r2SCAN run on Tl2SbF7 [P-1] finished: total magnetic moment per atom = 0.00 μB/atom
r2SCAN run on TaFeRu2 [Fm-3m] finished: largest atomic magnetic moment = 3.48 μ_B, saturation magnetization = 0.95 T, modulus of the electron spin polarization P(E_F) = 18 %, min(E_non-FM) − E_FM = 167 meV per magnetic atom
r2SCAN run on ZrU2O4Cl8 [P-1] finished: bulk modulus B = 18 GPa
r2SCAN run on Cu3Hf8Y2Ca3SrTe6 [I4/mmm] finished: bulk modulus B = 64 GPa
r2SCAN+rVV10 run on CsK2SnBS5 [P-1] finished: area-weighted mean surface energy from the Wulff construction = 0.24 J/m², area fraction of the dominant facet family in the Wulff shape = 32 %, Wulff shape flatness = 1.27, crystal elongation from the Wulff construction = 1.11, sphericity Ψ of the equilibrium particle shape = 0.88, formation energy of a 5 nm nanoparticle = -1.012 eV per atom
r2SCAN run on Ca2Sb [I4/mmm] finished: cell volume per atom = 31.6 A^3/atom; vs observed: Ca2Sb (I4mm): volume 30.04 Å³/atom (diffraction)
r2SCAN+rVV10 run on TaTlF8 [P-1] finished: energy above the convex hull of competing phases = 20 meV/atom
r2SCAN+rVV10 run on MgSb2Te2 [R-3m] finished: total magnetic moment per atom = 0.00 μB/atom